DFT results

compound, symmetry, theory, computed band gap [eV], experimental value
ordered Na0.8Li0.2Br, "C2/m, #12", HSE06, 5.58, -
CrKS3, "Immm, #71", r2SCAN+rVV10, 1.09, -
La2FeSn2, C2/m, HSE06, 0.00, -
Rh2TeO6, "P42/mnm, #136", HSE06, 1.48, -
MnCu4Zn7, P-1, r2SCAN, 0.00, -
MgAgBr4, "P-1, #2", HSE06, 1.04, -
Cu2SrGeS4, "Pmn21, #31", HSE06, 2.42, Cu2SrGeS4 (trigonal): band gap = 2.8 eV
CoZnK2F6, "Fm-3m, #225", HSE06, 5.14, -
NaTl3Ga2I6, C2/m, r2SCAN+rVV10, 2.13, -
Ti3SiCN, P-3m1, r2SCAN, 0.00, -
Mn2CuLiO6, "Cm, #8", HSE06, 2.07, -
Mo2FeFrO8, "P-3, #147", HSE06, 3.94, -
Rb2Na2SeS, P4mm, HSE06, 3.17, -
EuAsO3, "P21/m, #11", HSE06, 0.17, -
V3O5F, "P-1, #2", r2SCAN+U, 0.49, -
Pa2O4F, "R-3m, #166", HSE06, 0.00, -
YAtBr2, "C2/m, #12", r2SCAN+rVV10, 3.24, -
Na2CaPaS4, P2/m, HSE06, 2.06, -
Zn2CaRb2O4, "C2/m, #12", HSE06, 3.59, -
Nb4KO5F, "P4/mmm, #123", HSE06, 0.00, -
Cu11Ba6F34, "P-1, #2", r2SCAN, 1.33, -
Ni7As2Te, I4/mmm, HSE06, 0.00, -
In2Ba2O5, "Pmm2, #25", HSE06, 1.66, "In2Ba2O5 (Ima2): optical gap = 2.94 eV (at an unstated temperature, by diffuse reflectance spectroscopy, on a polycrystal)"
Ce3S4, "I-43d, #220", HSE06, 0.00, -